Simulation summary

HISS+SOC predicts that MgAg₄Sn [No. 216] has a volume of 20 Å³/atom.
r²SCAN predicts that AlB2-type magnesium diboride (uniaxial strain ∥ [11-20]: -3%) has a volume of 9 Å³/atom. In the lab, unstrained MgB2 (P6/mmm) shows a volume of 9.68 Å³/atom (diffraction).
PET-OMat-S (machine-learned potential) gives wurtzite cadmium(II) sulfide (uniaxial strain ∥ [1-100]: +0.5%) a volume of 26 Å³/atom. When unstrained CdS (P63mc) is measured, the volume is 25.12 Å³/atom (diffraction).
PBEsol+D3 gives CdO (cadmium(II) oxide) [No. 87] a volume of 19 Å³/atom. Experimentally, CdO (Fm-3m) has a volume of 12.94 Å³/atom (diffraction).
r²SCAN gives Cd₂As₂O₇ (cadmium diarsenate) [No. 15] a volume of 14 Å³/atom. Experimentally, Cd2As2O7 (C2/m) has a volume of 13.55 Å³/atom (293 K, diffraction).
PBEsol predicts that Sc₃Sn [No. 194] has a volume of 22 Å³/atom.
r²SCAN gives AlBN₂ [No. 26] (ε_biax = +1% in the (001) plane) a volume of 8 Å³/atom.
LDA predicts that Rb₅NaSOTe [No. 99] has a volume of 39 Å³/atom.
r²SCAN predicts that B20 cobalt monosilicide (uniaxial strain ∥ [110]: -2.4%) has a volume of 10 Å³/atom.
r²SCAN predicts that InGa₂BP₄ [No. 160] has a volume of 19 Å³/atom.
r²SCAN gives W₂Nb₃C₅ [No. 187] a volume of 11 Å³/atom.
PBEsol gives TaNSe [No. 12] a volume of 19 Å³/atom.